KLiNb2O6 (R3) | MACE-MPA-0 (machine-learned potential) (remark: without LO-TO splitting) | maximum zone-center phonon frequency (no LO-TO splitting): 748 cm-1
caesium nickel chloride (P6$_{3}$/mmc), -1.2% uniaxial strain along [0001] | DFT-PBEsol | volume: 25.2 A^3/atom; vs measured: unstrained CsNiCl3 (P63/mmc): volume = 25.93 Å³/atom (100 K, diffraction)
Ca$_{3}$BN$_{2}$Br$_{3}$ (R32) | PET-MAD-S 1.6 (machine-learned potential) | elastic stiffness coefficient c$_{44}$: 11.05 GPa | Hill-averaged Poisson ratio: 0.246 | speed of sound (longitudinal, polycrystalline): 3.550 km s⁻¹ | transverse sound velocity v$_{t}$ of the polycrystalline aggregate: 2.061 km s⁻¹ | Debye temperature derived from elastic moduli: 233.2 K
InGa3Al2N6 (P3m1) | r²SCAN+D3(BJ) (remark: doubtful: it includes the strain energy of another functional's geometry) | ΔH$_{f}$: -0.84 eV/atom
KInTi$_{2}$O$_{6}$ (potassium indium titanium oxide) (I$\bar{4}$2m), at 4 GPa | LAK | computed direct gap E$_{g}$,dir: 2.499 eV
ZrNbN$_{2}$ (zirconium niobium nitride) (P$\bar{6}$m2), +3.6% uniaxial strain along [11-20] | DFT (LDA) | mean density of states in a window of roughly ±0.2 eV centred on E$_{F}$: 0.431 states/eV per atom | ⟨v$_{F}$⟩: 4.156 10⁵ m/s
intermetallic CoAu$_{2}$Cu (C2/m) | DFT-r2SCAN (remark: doubtful: it includes the strain energy of another functional's geometry) | ΔH$_{f}$: 0.21 eV/atom
Sr$_{2}$SbVO$_{6}$ (P4/mmm) | PET-OMat-S (machine-learned potential) | Voigt–Reuss–Hill shear modulus: 84.40 GPa | isotropic Young's modulus in the Voigt–Reuss–Hill (VRH) scheme: 212.3 GPa | Hill-averaged Poisson ratio: 0.258 | speed of sound (longitudinal, polycrystalline): 6.796 km s⁻¹ | transverse sound velocity v$_{t}$ of the polycrystalline aggregate: 3.882 km s⁻¹ | Debye temperature derived from elastic moduli: 543.9 K
HfTiSi$_{2}$O$_{8}$ (Pmmm), -4.5% biaxial strain in the (010) plane | DFT-r2SCAN (remark: doubtful) | strain energy E$_{s}$: 95.81 meV atom⁻¹
Sb$_{2}$Fe$_{2}$P$_{3}$Cl$_{3}$ (Pmm2) | DFT-PBEsol | ΔH$_{f}$: -0.06 eV/atom
titanium(III) nitride (Fm$\bar{3}$m), on the lattice of InN | DFT (LDA) | mean density of states in a window of roughly ±0.2 eV centred on E$_{F}$: 0.619 states/eV per atom | ⟨v$_{F}$⟩: 5.213 10⁵ m/s
InGaSSe (P-6m2) | r²SCAN0 | computed E$_{g}$: 2.43 eV
CsHgAs$_{3}$O$_{6}$ (R3) | PBE0@PBE | computed E$_{g}$: 3.47 eV
AgCd$_{2}$FeTe$_{4}$ (silver cadmium iron telluride) (Cm), +3% biaxial strain in the (001) plane | SevenNet-l3i5 (machine-learned potential) | strain energy E$_{s}$: 7.097 meV atom⁻¹ | average in-plane stress (tensile positive): 1.150 GPa
titanium monoaluminide (P$\bar{6}$m2), -0.8% biaxial strain in the (11-20) plane | DFT-PBE | out-of-plane strain ε$_{⊥}$ for the (11$\bar{2}$0) orientation: 1.228 %
ordered Hf$_{0.5}$Zr$_{0.5}$O$_{2}$ (P$\bar{4}$m2), +2.25% shear strain between [001] and [110] | PBE0 | computed E$_{g}$: 6.73 eV
Lu$_{2}$Ru$_{3}$Si$_{5}$ (lutetium ruthenium silicide) (Ibam) | DFT-HSE06 | computed E$_{g}$: 0.00 eV
Ti$_{3}$B$_{2}$Si (P6$_{3}$/mmc), +0.8% biaxial strain in the (0001) plane | CHGNet 0.3.0 (machine-learned potential) | volume: 13.2 A^3/atom
BiNbSe$_{4}$ (bismuth niobium selenide) (P$\bar{6}$m2), -1.2% biaxial strain in the (0001) plane | PBE+D3(BJ) | out-of-plane strain ε$_{⊥}$ for the (0001) orientation: 1.048 %
Rb$_{2}$PdTe$_{2}$ (rubidium palladium telluride) (Immm) | DFT (LDA) | volume: 32.4 A^3/atom
BiRuLa$_{2}$O$_{6}$ (bismuth ruthenium lanthanum oxide) (R3) | DFT-PBE | spin polarization near the Fermi level: -98.75 % | max. atomic spin moment m$_{s}$: 0.773 μ_B
ordered GaTe$_{0.5}$Se$_{0.5}$ (P6$_{3}$mc) | r²SCAN+rVV10 | volume: 27.5 A^3/atom
Pt (Fm-3m) | optB88-vdW | bulk modulus B: 246 GPa; vs measured: bulk modulus = 277 GPa (isothermal)
intermetallic MnCo (P$\bar{6}$m2) | DFT (LDA) | ΔH$_{f}$: -0.08 eV/atom